First-principles data

## chalcopyrite ZnSiP2
vdW-DF results
remark: without LO-TO splitting
top optical phonon: 460 cm-1
experiment: highest zone-centre phonon = 494 cm⁻¹ (optical phonon spectroscopy)

## double perovskite K2LiInF6
DFT (PBEsol) results
remark: without LO-TO splitting
top optical phonon: 512 cm-1